Simulation summary

[r2SCAN+rVV10] ScLaNa₂SeS₃ (Pm), -1% (010) biaxial strain: strain-induced change in total energy = 1.444 meV atom⁻¹, half-trace of the in-plane stress tensor (compression negative) = -1.012 GPa
[HSE06+D3(BJ)] GaS (R3̄m), uniaxial strain ∥ [0001]: -1.5%: calculated band gap = 2.30 eV [experimental value: GaS (3-layer polytype, R-3m): band gap 2.55 eV (film, room-temperature photoluminescence)]
[rev-vdW-DF2] ordered Cs₀.₅K₀.₅LiTe (P4mm): V/N = 33.3 Å³/atom
[HSE12s] Ir₂Zr₂Ca (Fmmm): calculated band gap = 0.00 eV
[PET-MAD-S 1.6 (machine-learned potential)] Ba2N2F (C2/c): min. optical phonon freq. at Γ (imag. as negative) = 65.47 cm⁻¹
[HSE06+D3] AlAuS₂ (Pccm): cell parameter a = 4.693 Å, cell length b = 6.439 Å, lattice constant c = 6.023 Å, ρ = 5.257 g/cm³, mean NN distance = 2.288 Å, S–neighbour distance averaged over the 3 closest atoms = 2.291 Å
[r2SCAN+SOC] ordered Hg₀.₅Cd₀.₅S₀.₅Te₀.₅ (P3m1): calculated band gap = 0.00 eV
[r2SCAN] Be3Cd3S5Se (P3m1): reciprocal of the direction-averaged inverse hole effective mass = 0.641 m_0
[PET-OMAD-S (machine-learned potential)] HfTa2W3 (Cmm2): min. optical phonon freq. at Γ (imag. as negative) = 28.94 cm⁻¹
[r2SCAN+D3(BJ)] Pt5S3Se5Te2 (P3m1), -3% biaxial strain in the (0001) plane: cell parameter a = 3.619 Å, lattice constant c = 27.93 Å, ρ = 9.022 g/cm³, mean NN distance = 2.481 Å, smallest first-neighbour distance of platinum = 2.413 Å, distance from Pt to its farthest first-shell neighbor = 2.618 Å
[AM05] MgLa2GaN (P4/mmm) (remark: without LO-TO splitting): highest optical phonon frequency at Γ = 474 cm⁻¹
[PBEsol] Na3WO3F3 (R3), +2.4% uniaxial strain along [0001], other dimensions held: static dielectric constant κ = 6.7
[MACE-MPA-0 (machine-learned potential)] ordered Mg₀.₂Hg₀.₈Se₀.₄Te₀.₆ (R3m): V/N = 34.3 Å³/atom
[HSE06] Ga₃PSb₂ (I4̄m2): V/N = 25.9 Å³/atom
[PBEsol] BaMgAg2V2O8 (P-3), +0.75% uniaxial strain along [1-100] (remark: without LO-TO splitting): highest optical phonon frequency at Γ = 868 cm⁻¹
[r2SCAN] Li4HF3 (Pm-3m): cell parameter a = 3.998 Å, ρ = 2.228 g/cm³, mean NN distance = 1.999 Å
[SevenNet-0+D3(BJ) (machine-learned potential)] BaLi₄Sb₂ (R3̄m): min. optical phonon freq. at Γ (imag. as negative) = 52.55 cm⁻¹
[PBEsol+DMFT] Pb₂VBr₆ (C2/m): largest screened d-shell local moment in the paramagnetic phase = 2.987 Bohr magnetons, maximum instantaneous local moment of a d shell = 3.069 Bohr magnetons
[DSH] B1 SrSe, -2.4% (001) biaxial strain: calculated band gap = 3.58 eV [experimental value: unstrained SrSe (NaCl type, Fm-3m): band gap 3.81 eV (single crystal, 2 K, indirect, X conduction band to Gamma valence band)]
[PBEsol] Hg3SSe2 (P31m): min. optical phonon freq. at Γ (imag. as negative) = 21.30 cm⁻¹
[HSE06] LaAg₂As₂ (P3̄m1): bulk modulus K = 72 GPa
[LDA (VWN)] NiRh₂InC (P4/mmm): near-Fermi-level density of states (DOS, window half-width ≈ 0.2 eV) = 0.686 states/eV per atom
[r2SCAN+SOC] Zr₂HfAs₄ (I4̄2d): V/N = 19.3 Å³/atom
[LDA] ordered InAs₀.₇₅Sb₀.₂₅ (R3m) (remark: without LO-TO splitting): highest optical phonon frequency at Γ = 220 cm⁻¹
[r2SCAN] Al₂ZnW (I4̄m2), under an applied pressure of 15 GPa: near-Fermi-level density of states (DOS, window half-width ≈ 0.2 eV) = 0.112 states/eV per atom
[PBEsol] MgCd4S5 (R3m), -3.6% biaxial strain in the (11-20) plane, other dimensions held: min. optical phonon freq. at Γ (imag. as negative) = 24.02 cm⁻¹
[OFR2] Pb₅C₄Ge (I4̄m2), +1% biaxial strain parallel to (001), zero out-of-plane strain: near-Fermi-level density of states (DOS, window half-width ≈ 0.2 eV) = 0.140 states/eV per atom
[r2SCAN] rhombohedral AlLaO₃ (R3̄c), applied [11̄00]–[112̄0] shear of +0.75% (remark: doubtful: the cell may not be fully relaxed): min. optical phonon freq. at Γ (imag. as negative) = 27.81 cm⁻¹
[HSE06] HfZn₂O₄ (Cmmm): calculated min. direct gap = 4.050 eV
[PBEsol] YLaO₂ (R3̄m): VRH shear modulus G = 43.06 GPa, VRH-averaged elastic modulus E = 113.2 GPa, C11 = 149.2 GPa, C12 = 62.53 GPa, C13 = 71.81 GPa, C33 = 222.2 GPa
[LDA] ordered HgSe₀.₂₅S₀.₇₅ (P4̄3m): V/N = 25.0 Å³/atom
[optB88-vdW] tetradymite-type Sb₂SeTe₂ (remark: without LO-TO splitting): highest optical phonon frequency at Γ = 173 cm⁻¹ [experimental value: highest zone-centre phonon 168 cm⁻¹ (rhombohedral tetradymite-type, 300 K, polarised micro-Raman)]